FeNbTe2 (Pmna): calculated and measured properties

Volume: measured: 22.38 Å³/atom (diffraction) | calculated: PBEsol 22.27 Å³/atom; r2SCAN 24.72 Å³/atom; r2SCAN+rVV10 23.58 Å³/atom